Calculated properties

RhNiMo6 [Pm-3, #200] / DFT-PBE / lattice parameter a 4.936 Å / calculated density 10.18 g/cm³ / mean nearest-neighbour distance 2.520 Å / shortest bond length from Ni to its first coordination sphere 2.753 Å / longest Ni–neighbour distance in the first coordination sphere 2.753 Å
Co4HoC [P6/mmm, #191] / DFT-PBE / lattice parameter a 4.984 Å / unit-cell parameter c 6.671 Å
Eu2Rh9B6 [P6/mmm] / PBE+U / lattice parameter a 5.684 Å / unit-cell parameter c 8.508 Å
WMoO6 [P4mm], +2% biaxial strain in the (001) plane / DFT-PBEsol / lattice parameter a 5.410 Å / unit-cell parameter c 3.902 Å / calculated density 5.464 g/cm³ / mean nearest-neighbour distance 1.838 Å / shortest bond length from O to its first coordination sphere 1.726 Å / longest O–neighbour distance in the first coordination sphere 1.928 Å
IrPt2NiSi4 [Pm], at 4 GPa / DFT-PBE / lattice parameter a 5.408 Å / unit-cell parameter b 3.503 Å / unit-cell parameter c 5.957 Å / calculated density 11.09 g/cm³ / mean nearest-neighbour distance 2.384 Å / shortest bond length from Pt to its first coordination sphere 2.357 Å
In4P3As [Amm2, #38], +1% uniaxial strain along [001] / DFT-PBEsol / lattice parameter a 4.181 Å / unit-cell parameter b 8.360 Å / unit-cell parameter c 11.97 Å / calculated density 4.978 g/cm³ / mean nearest-neighbour distance 2.559 Å / shortest bond length from As to its first coordination sphere 2.605 Å
VBiPb2O6 [P4/mmm, #123], at 6 GPa / DFT-PBEsol (remark: not the ground state) / lattice parameter a 4.094 Å / unit-cell parameter c 8.011 Å / calculated density 9.527 g/cm³ / mean nearest-neighbour distance 2.097 Å / shortest bond length from Bi to its first coordination sphere 2.047 Å / longest Bi–neighbour distance in the first coordination sphere 2.212 Å
NiTiGe2 [Pmn2_1, #31], -2.25% biaxial strain in the (001) plane / DFT (r2SCAN) / lattice parameter a 3.772 Å / unit-cell parameter b 5.787 Å / unit-cell parameter c 5.234 Å / calculated density 7.319 g/cm³ / mean nearest-neighbour distance 2.418 Å / shortest bond length from Ni to its first coordination sphere 2.368 Å
Sn2NiCu3Ag2 [R3m, #160], at 4.5 GPa / DFT-PBE / lattice parameter a 4.418 Å / unit-cell parameter c 21.95 Å / calculated density 9.432 g/cm³ / mean nearest-neighbour distance 2.623 Å / shortest bond length from Sn to its first coordination sphere 2.668 Å / longest Sn–neighbour distance in the first coordination sphere 3.045 Å
SrCrI6O18 [R3] / PBE+U / lattice parameter a 11.21 Å / unit-cell parameter c 11.35 Å
Ni3Ru3Sc2C2 [P-4m2, #115], +2% biaxial strain in the (001) plane / DFT-PBE / lattice parameter a 4.052 Å / unit-cell parameter c 7.867 Å / calculated density 7.627 g/cm³ / mean nearest-neighbour distance 2.146 Å / shortest bond length from Ru to its first coordination sphere 2.027 Å / longest Ru–neighbour distance in the first coordination sphere 2.045 Å
SnGeBi4Te8, nanosheet, +0.75% uniaxial strain in its plane, at right angles to a shortest lattice vector / DFT-PBE / lattice parameter a 4.406 Å / unit-cell parameter b 7.721 Å / mean nearest-neighbour distance 3.073 Å / height difference Δz between the highest and lowest atoms 11.18 Å / shortest bond length from Bi to its first coordination sphere 3.066 Å / longest Bi–neighbour distance in the first coordination sphere 3.350 Å
AlInN2 [Cm, #8] / DFT (r2SCAN) / lattice parameter a 12.12 Å / unit-cell parameter b 3.306 Å / unit-cell parameter c 5.783 Å / calculated density 5.496 g/cm³ / mean nearest-neighbour distance 1.958 Å / lattice angle β of the conventional cell 117.7 deg
MoCrN2 [P-3m1, #164], -1% biaxial strain in the (0001) plane / DFT-PBEsol / lattice parameter a 2.738 Å / unit-cell parameter c 5.382 Å / calculated density 8.360 g/cm³ / mean nearest-neighbour distance 2.045 Å / shortest bond length from Mo to its first coordination sphere 2.143 Å / longest Mo–neighbour distance in the first coordination sphere 2.143 Å
BST50 (BaSrTi2O6) [Pm, #6] / DFT-PBEsol / lattice parameter a 3.951 Å / unit-cell parameter b 7.861 Å / unit-cell parameter c 3.961 Å / calculated density 5.624 g/cm³ / mean nearest-neighbour distance 2.073 Å / lattice angle β of the conventional cell 90.10 deg
GaIn2N3 [P3m1, #156], -1.5% biaxial strain in the (0001) plane / DFT-PBEsol / lattice parameter a 3.365 Å / unit-cell parameter c 16.91 Å / calculated density 6.834 g/cm³ / mean nearest-neighbour distance 2.034 Å / shortest bond length from Ga to its first coordination sphere 1.921 Å / longest Ga–neighbour distance in the first coordination sphere 2.030 Å
G-phase Al16Co7Hf6 / DFT-PBE / lattice parameter a 11.98 Å
MoPBr [P-6m2], at 6 GPa / PBE+D3(BJ) / lattice parameter a 3.119 Å / unit-cell parameter c 11.87 Å / calculated density 6.868 g/cm³ / mean nearest-neighbour distance 2.511 Å / shortest bond length from Mo to its first coordination sphere 2.419 Å / longest Mo–neighbour distance in the first coordination sphere 2.604 Å
SnBaSTe [Pmm2, #25] / DFT-PBEsol (remark: doubtful) / lattice parameter a 4.313 Å
D022 Ni3V [I4/mmm, #139], -0.5% uniaxial strain along [001] / DFT-PBEsol / lattice parameter a 3.486 Å / unit-cell parameter c 7.075 Å / calculated density 8.771 g/cm³ / mean nearest-neighbour distance 2.465 Å / shortest bond length from Ni to its first coordination sphere 2.465 Å / longest Ni–neighbour distance in the first coordination sphere 2.483 Å; vs observed: unstrained Ni3V (I4/mmm): a = 3.543, c = 7.221 Å
rhombohedral lanthanum oxyfluoride / DFT-PBEsol / lattice parameter a 4.011 Å / unit-cell parameter c 20.05 Å / calculated density 6.204 g/cm³ / mean nearest-neighbour distance 2.439 Å / shortest interatomic distance involving La 2.381 Å; vs observed: a = 4.052, c = 20.211 Å (powder X-ray diffraction); LaOF (CaF2 type, Fm-3m): density 6 g/cm³ (X-ray density from lattice constants, X-ray diffraction)
NiPdPt2Si4 [Pm, #6] / DFT-PBEsol / lattice parameter a 5.426 Å / unit-cell parameter b 3.519 Å / unit-cell parameter c 5.894 Å / calculated density 9.852 g/cm³ / mean nearest-neighbour distance 2.372 Å / lattice angle β of the conventional cell 90.12 deg
Cr2Nb2CN [P4mm, #99] / DFT (r2SCAN) / lattice parameter a 3.046 Å / unit-cell parameter c 7.298 Å / calculated density 7.743 g/cm³ / mean nearest-neighbour distance 2.070 Å / shortest bond length from C to its first coordination sphere 2.038 Å / longest C–neighbour distance in the first coordination sphere 2.283 Å
PbCsBr2I [P4/mmm, #123], -0.8% uniaxial strain along [110] / DFT-PBEsol / lattice parameter a 5.873 Å / unit-cell parameter c 6.284 Å / calculated density 4.801 g/cm³ / mean nearest-neighbour distance 3.216 Å / shortest bond length from I to its first coordination sphere 3.142 Å / longest I–neighbour distance in the first coordination sphere 3.142 Å
Al2Mo3Ti3C4 [P-3m1, #164], at 4 GPa / DFT (r2SCAN) / lattice parameter a 3.042 Å / unit-cell parameter c 18.38 Å / calculated density 6.013 g/cm³ / mean nearest-neighbour distance 2.212 Å / shortest bond length from Al to its first coordination sphere 2.782 Å / longest Al–neighbour distance in the first coordination sphere 3.042 Å
Al5P2As3 [R3m], -1% biaxial strain in the (0001) plane / DFT-PBE / lattice parameter a 3.948 Å / unit-cell parameter c 49.10 Å / calculated density 3.170 g/cm³ / mean nearest-neighbour distance 2.412 Å / shortest bond length from As to its first coordination sphere 2.442 Å / longest As–neighbour distance in the first coordination sphere 2.477 Å
In3Sc2Y3N8 [Cm, #8] / DFT (r2SCAN) / lattice parameter a 21.98 Å / unit-cell parameter b 3.349 Å / unit-cell parameter c 5.737 Å / calculated density 6.427 g/cm³ / mean nearest-neighbour distance 2.321 Å / lattice angle β of the conventional cell 95.66 deg
Pt2SSe3 [P3m1, #156] / PBE+D3(BJ) / lattice parameter a 3.723 Å / unit-cell parameter c 19.08 Å / calculated density 9.557 g/cm³ / mean nearest-neighbour distance 2.489 Å
Ta3NbO10 [Pmm2], -1% biaxial strain in the (100) plane / DFT-PBE / lattice parameter a 3.865 Å / unit-cell parameter b 7.347 Å / unit-cell parameter c 6.172 Å / calculated density 7.541 g/cm³ / mean nearest-neighbour distance 1.936 Å / shortest bond length from Nb to its first coordination sphere 1.915 Å
wurtzite indium nitride / DFT-PBEsol / lattice parameter a 3.539 Å / unit-cell parameter c 5.716 Å / calculated density 6.901 g/cm³ / mean nearest-neighbour distance 2.157 Å / shortest bond length from N to its first coordination sphere 2.157 Å / longest N–neighbour distance in the first coordination sphere 2.166 Å; vs observed: a = 3.545, c = 5.703 Å (wurtzite, polycrystal, c-axis oriented), density 6.88 g/cm³ (wurtzite, 300 K)
SnTiCa2O6 [P4/mmm, #123], at 3 GPa / DFT (r2SCAN) / lattice parameter a 3.929 Å / unit-cell parameter c 7.828 Å / calculated density 4.709 g/cm³ / mean nearest-neighbour distance 2.091 Å / shortest bond length from Sn to its first coordination sphere 1.965 Å / longest Sn–neighbour distance in the first coordination sphere 2.023 Å
zinc-blende mercury selenide [F-43m, #216] / DFT (r2SCAN) / lattice parameter a 6.193 Å / calculated density 7.817 g/cm³ / mean nearest-neighbour distance 2.682 Å / shortest bond length from Se to its first coordination sphere 2.682 Å / longest Se–neighbour distance in the first coordination sphere 2.682 Å; vs observed: a = 6.084 Å (zincblende, 298 K), density 8.25 g/cm³ (sphalerite)